Calculated properties

PBE0@PBE run on ZnO (P42/mnm) finished: calculated largest spacing between adjacent energy levels near the Fermi level = 3.409 eV, calculated electronic gap between occupied and empty levels = 3.409 eV [experiment: ZnO (wurtzite, P63mc): band gap 3.2 eV]
PBEsol run on Ga (Cmce) finished: a-axis length = 4.498 Å, b-axis length = 7.646 Å, cell length c = 4.512 Å, theoretical density = 5.970 g/cc, mean nearest-neighbor separation = 2.495 Å, min. internuclear distance = 2.495 Å [experiment: a = 4.511, b = 7.645, c = 4.517 Å (diffraction, on the paper's own axes), density 5.91 g/cm³ (face-centred orthorhombic, 293 K)]
HSE06@PBE run on SrCaAu4O8 (I-4) finished: calculated largest spacing between adjacent energy levels near the Fermi level = 3.333 eV, calculated electronic gap between occupied and empty levels = 3.333 eV
optB86b-vdW run on zinc-blende InP (F-43m) (remark: doubtful: it includes the strain energy of another functional's geometry) finished: formation energy per atom = -0.20 eV per atom [experiment: formation enthalpy -88.7 kJ/mol (298 K)]
PBE+D3(BJ) run on 2H ε-gallium(II) selenide, two-dimensional crystal, 2 layers thick finished: valence band maximum below the vacuum level = 5.44 eV [experiment: GaSe (P-6m2): ionisation energy 5.4 eV (ultraviolet photoemission in ultrahigh vacuum)]
r2SCAN run on ThRu2Ge2 (I4/mmm), (100) surface, 8.5 Å film finished: mean density of states in a window of roughly ±0.2 eV centred on E_F = 0.637 states/eV per atom
LDA run on Cs4Ba5Na3 (Amm2, #38) finished: volume = 60.2 Å³/atom
PBEsol run on GeSi2N4 (I-42d, #122) finished: orientationally averaged electronic relative permittivity ε_r,∞ = 5.052, zero-frequency electronic refractive index (directional average) = 2.248, optical birefringence (extraordinary minus ordinary) = -0.002
PBE+D3(BJ) run on WMoSe4 (P-6m2), Re substituting for Mo, 1 in 4 finished: a-axis length = 3.264 Å, cell length c = 12.72 Å, mean distance between the dopant and its 6 nearest neighbours = 2.517 Å, relative change in volume per atom = -1.019 %
PBE run on NaGdO2 (I4_1/amd, #141) finished: a-axis length = 4.680 Å, cell length c = 10.62 Å [experiment: a = 4.66, c = 10.52 Å (tetragonal α-LiFeO2 structure)]
PBEsol run on Pt2NiCu9 (P4/mmm, #123), gold at the copper position (site 4 of 4), 11.1% Au substitution (remark: doubtful) finished: mean density of states in a window of roughly ±0.4 eV centred on E_F = 0.476 states/eV per atom
PBE+D3 run on BiSb3Te6 (Cm, #8), neutral tellurium-site vacancy (next to 1 Bi and 2 Sb), 30-atom host supercell, chemical potentials taken from the elemental phases (remark: doubtful: it includes the strain energy of another functional's geometry) finished: formation enthalpy = 1.39 eV
r2SCAN run on ordered NbAs0.25P0.75 (C2, #5), oxygen at the phosphorus position (site 2 of 2), 8.33% O substitution finished: mean density of states in a window of roughly ±0.4 eV centred on E_F = 0.272 states/eV per atom
LDA run on CaHfO2F2 (R3m, #160), neutral calcium-site vacancy, 24-atom simulation cell finished: mean radial displacement of the defect's first coordination shell (positive outward) = 0.066 Å, displacement d_max of the most displaced host atom = 0.369 Å
PET-OMAD-S (machine-learned potential) run on Li2Bi2Se3S (100) surface (Imm2, #44), t_film = 8.4 Å finished: γ_surf = 0.32 J/m2
PBE+D3(BJ) run on SnGe3Si2N8 (Pm, #6), neutral nitrogen-site vacancy (site 2 of 8), 28-atom host supercell, chemical potentials taken from the elemental phases (remark: doubtful: it includes the strain energy of another functional's geometry) finished: formation enthalpy = 1.85 eV